HSE06 gives ScAu8Ga2 (010) (P-1) (9.8 Å film) a calculated bandgap energy of 0.00 eV.

PBEsol predicts that HfVO4 (001) (Pmmm) (10.0 Å film) has a γ_surf of 0.63 J/m².

LDA predicts that Nb substituting for Si in In2Si2O7 (Fd-3m) (1 in 8) (remark: doubtful: it includes the strain energy of another functional's geometry) has an energy of substitution of 2.48 eV.

PBEsol predicts that a Na-for-Li substitution in Li2CuAs (P-3m1) (1 in 36) has an energy of substitution of 0.82 eV.

PET-OMAD-S (machine-learned potential) gives a neutral vacant As site in ordered In0.5Ga0.5As0.5Sb0.5 (Pmn21) (32-atom cell, from the pure elements) an energy of formation of 2.34 eV.

PBEsol predicts that Al2AsSb (P3m1) has an orientationally averaged effective hole mass (harmonic average) of 0.242 m0, a GH of 31.89 GPa, a VRH-averaged elastic modulus E of 81.46 GPa, an elastic stiffness constant C11 of 107.2 GPa and an elastic stiffness constant C12 of 41.05 GPa.

r²SCAN gives a (110)-cut slab of RuNi2Cu2Al5 (about 8 Å thick (on the ordered crystal's own axes), with Ti for the outermost Al) a D(E) averaged from about 0.2 eV below to about 0.2 eV above EF of 0.562 states/eV per atom.

PBEsol predicts that BaSe3 (Cmcm) has an atomic volume of 32.1 Å^3/atom. In experiments on BaSe3 (P-421m), the volume is 28.15 Å³/atom (diffraction).

AM05 predicts that MgLa2Co2 (010) (Immm) (11.4 Å film) (remark: doubtful: it includes the strain energy of another functional's geometry) has a γ_surf of 1.12 J/m².

BEEF-vdW gives ordered Cd0.8Zn0.2S0.6Se0.4 (010) (Cm) (8.2 Å film) a calculated direct gap Eg,dir of 1.683 eV.

r²SCAN+D3(BJ) gives a Bi-for-Se substitution (next to 1 Pt and 2 Sn) in VSn2PtSe8 (P2/m) (1 in 16) an energy of substitution of 0.84 eV.

PBEsol predicts that BaCu2Si (P63/mmc) (remark: without LO-TO splitting) has a highest-frequency Γ mode without LO–TO splitting of 328 cm⁻¹.